Simulation summary

[HSE06, of the electrons alone, at long wavelengths] Ca3W2O9 (space group R-3c): refractive index anisotropy (Δn) = 0.112, refr. index = 2.058
[r2SCAN meta-GGA] CaTe3O8 (space group C2/c): a-axis lattice thermal conductivity at 300 K (r2SCAN, phonon BTE) = 3.75 W m-1 K-1, κ_lat,b (300 K, BTE, r2SCAN) = 2.67 W m-1 K-1, κL along c at 300 K (r2SCAN-BTE) = 5.40 W m-1 K-1, phonon MFP at 50% of cumulative κL at 300 K from the Boltzmann transport equation with r2SCAN = 31.9 nm, lattice contribution to the thermal conductivity at 300 K (directional average, single isotope per element, r2SCAN + BTE) = 4.11 W m-1 K-1, four-phonon scattering fraction for heat-carrying modes at 300 K from the Boltzmann transport equation with r2SCAN = 4.7 %
[r2SCAN meta-GGA] cubic nickel disulfide(201) surface: surface energy γ = 0.76 J/m2
[r2SCAN meta-GGA] ScPtAl (space group P63/mmc): net spin moment = 0.00 μB per atom
[r2SCAN meta-GGA] Sr2Ir2Ge (space group C2/c): root-mean-square Fermi speed ⟨v_F²⟩^(1/2) = 3.70 10⁵ m/s, a-axis plasma frequency = 1.28 eV, Drude plasma frequency for E ∥ b = 1.31 eV, plasma frequency for light polarized along c = 2.54 eV
[r2SCAN meta-GGA] HgCd4Te5(130) surface (space group I-4): surface energy γ = 0.32 J/m2
[r2SCAN+rVV10] InSbTe3 (space group Cmc21): net spin moment = 0.00 μB per atom
[r2SCAN+U] SmCrO3 (samarium chromite) (space group Pnma) (remark: 4f levels left out): theoretical VBM–CBM gap = 2.96 eV
[r2SCAN meta-GGA] YZr3Al8 (space group P3m1): atomic volume = 18.2 Å³/atom
[HSE06 hybrid DFT] SrZn7O8 (space group P3m1): atomic volume = 12.9 Å³/atom
[r2SCANh] SrBiO3 (space group P21/c): theoretical smallest direct band-gap energy Eg,dir = 2.16 eV, theoretical fundamental gap including spin–orbit effects = 1.22 eV, D_calc = 7.46 g/cm3, energy relative to competing phases = 4 meV atom⁻¹
[r2SCAN+rVV10] YZnAsO (space group P4/nmm): D_calc = 6.00 g/cm3, energy relative to competing phases = -39 meV atom⁻¹, E_coh per atom = 5.05 eV/atom
[r2SCAN meta-GGA] Hf3TaC4 (space group R-3m): compression modulus = 269 GPa
[r2SCAN+rVV10] Gd3InO6 (space group Ia-3): largest site-resolved magnetic moment = 6.85 Bohr magnetons, saturation magnetization = 0.00 T, energy change from FM to the most stable non-FM ordering = -5 meV per magnetic atom
[r2SCAN meta-GGA] LaMnSbO (space group P4/nmm): compression modulus = 65 GPa
[r2SCAN+rVV10] In2SeS2(213) surface (space group I41md): surface energy γ = 0.58 J/m2
[G0W0 with spin-orbit coupling] NaInTe2 (space group I4/mcm): theoretical VBM–CBM gap = 1.66 eV
[QSGW with the vertex] chalcopyrite AgGaSe2 (space group I-42d): QP energy gap at the vertex-corrected QSGW level = 1.76 eV, minimum vertical gap Eg,dir at the vertex-corrected QSGW level = 1.76 eV; vs experiment: band gap 1.74 eV (chalcopyrite, direct), band gap 1.8 eV (chalcopyrite, 298 K, direct)
[r2SCAN meta-GGA] Sc3SiC3 (space group Cmcm): root-mean-square Fermi speed ⟨v_F²⟩^(1/2) = 3.61 10⁵ m/s, a-axis plasma frequency = 1.76 eV, Drude plasma frequency for E ∥ b = 1.52 eV, plasma frequency for light polarized along c = 3.72 eV
[r2SCAN meta-GGA] Ba3Pt2Zn2As4 (space group C2/m): theoretical VBM–CBM gap = 0.00 eV
[r2SCAN+U, with HSE06's ε∞] Sr4V4O11 (space group Cmmm) (remark: relaxed again into space group C2/m): static k value = 28.1
[r2SCAN meta-GGA] Y3Si5ON9 (space group Pbcm): atomic volume = 11.9 Å³/atom; vs experiment: volume 11.82 Å³/atom (150 K, diffraction)
[r2SCAN+rVV10] LiHf3S6 (space group P-3m1): transport spin polarization (negative if minority spins dominate) = 0.00 %, root-mean-square Fermi speed ⟨v_F²⟩^(1/2) = 4.80 10⁵ m/s, min. plasma freq. over all directions = 0.24 eV, electron mean free path–resistivity product λρ_0 = 32.6 10⁻¹⁶ Ω m², best-axis ρλ product = 21.8 10⁻¹⁶ Ω m², a-axis plasma frequency = 3.35 eV
[r2SCAN meta-GGA] Tm2O2(CN2) (space group P-3m1): rigidity modulus = 30 GPa, Young's modulus E = 83 GPa
[r2SCAN+rVV10] MgZn3O4(11-1) surface (space group Cm): surface energy γ = 1.38 J/m2
[HSE06, on the structure from r2SCAN+rVV10] Ca4MnS5 (space group I-4): clamped-ion dielectric permittivity ε(∞) = 3.58
[HSE06 hybrid DFT] Sr5Nb5O17 (space group Pnnm): E_f = -3.01 eV/atom
[r2SCAN meta-GGA] CaMg4Ir (space group Cmcm): D_calc = 3.94 g/cm3, energy relative to competing phases = 43 meV atom⁻¹, E_coh per atom = 2.92 eV/atom, D(EF) = 0.40 per eV per atom
[r2SCAN meta-GGA] Na2Er2B2SeO10 (space group P21/c) (remark: 4f levels left out): theoretical VBM–CBM gap = 3.22 eV
[r2SCAN meta-GGA] La3BiTe2 (space group P-3m1): E_f = -1.67 eV/atom
[r2SCAN+rVV10] B20 MnSi (space group P213), (110) surface: surface energy γ = 2.12 J/m2
[Boltzmann equation in r2SCAN] CaSeO4 (calcium selenate) (space group Pbcn): fraction of the phonon thermal conductivity carried by interband tunneling at 300 K (r2SCAN BTE) = 9.00 %, ratio of maximum to minimum directional lattice thermal conductivity at 300 K from the Boltzmann transport equation with the r2SCAN functional = 2.62, lowest directional κL at 300 K (r2SCAN, phonon BTE) = 2.42 W m-1 K-1, r2SCAN BTE mode-averaged phonon linewidth normalized by frequency at 300 K = 1.90 %, directionally averaged lattice contribution to the thermal conductivity at 300 K (DFT, r2SCAN) = 4.57 W m-1 K-1